First-principles data

formula & space group & system & functional & remark & result & measured \\
\hline
Fe3Zr2Ge & P63/mmc & - & DFT-r2SCAN & - & Wulff shape elongation 1; flatness of the equilibrium crystal shape 1.02; Wulff area ratio A_{hkl}/A_total for the dominant form 28 %; ⟨γ⟩_Wulff 2.182 J/m²; ΔEf (5 nm particle) -0.138 eV atom⁻¹; Wulff shape sphericity Ψ 0.98 & - \\
Yb2Te5O13 & P-1 & - & r2SCAN+D4 & - & enthalpy of formation -1.78 eV atom⁻¹ & - \\
GaHo3S6 & Cmc21 & - & r2SCAN+rVV10 & - & enthalpy of formation -2.04 eV atom⁻¹ & - \\
beta-zinc tetraborate & - & - & DFT-HSE06 & - & net magnetization 0.00 μB/atom & - \\
(001)-oriented In3Sc6O2 surface & I4/mmm & - & r2SCAN+rVV10 & - & work function 3.80 eV & - \\
K9Y3Si12O32F2 & P-1 & - & DFT-HSE06 & - & calculated Eg^dir 6.48 eV & - \\
CaIrCu & Imma & neutral Cu vacancy, Cu-rich & DFT-r2SCAN & - & energy of formation 1.20 eV & - \\
(311)-oriented Zn2PtHf surface & Fm-3m & - & DFT-r2SCAN & - & surface energy γ 1.28 J/m² & - \\
Fe3Pd5 & Cmmm & (221) surface & DFT-r2SCAN & - & surface energy γ 1.63 J/m² & - \\
Ca2Cu2Sn3 & Cmcm & - & r2SCAN+rVV10 & - & Wulff shape elongation 1.04; flatness of the equilibrium crystal shape 1.009; Wulff area ratio A_{hkl}/A_total for the dominant form 38 %; ⟨γ⟩_Wulff 0.87 J/m²; ΔEf (5 nm particle) -0.278 eV atom⁻¹; Wulff shape sphericity Ψ 0.95 & - \\
PbTb2Te & R-3m & - & DFT-r2SCAN & 4f moments left out & net magnetization 0.00 μB/atom & - \\
Bi2SrO6 & P-31m & - & r2SCAN, at 300 K with vibrations & - & r2SCAN volume at 300 K including vibrational effects 16.18 Å3/atom & volume 15.77 Å³/atom (diffraction) \\
CaTi2SnO6 & Amm2 & (010) surface & DFT-r2SCAN & - & r2SCAN molecular adsorption energy of H2 -0.12 eV & - \\
(01-12)-oriented Mo2Ba3O9 surface & R-3c & - & DFT-r2SCAN & - & semilocal EA 2.93 eV; depth of the valence band maximum below the vacuum level in semilocal DFT 6.18 eV & - \\
BaSrO2 & R-3m & - & G0W0 from r2SCAN, before the exciton & - & calculated fundamental gap from G0W0 without electron–hole interaction 4.63 eV & - \\
(13-1)-oriented Ti2Sc2O7 surface & C2/m & - & DFT-r2SCAN & - & surface energy γ 1.16 J/m² & - \\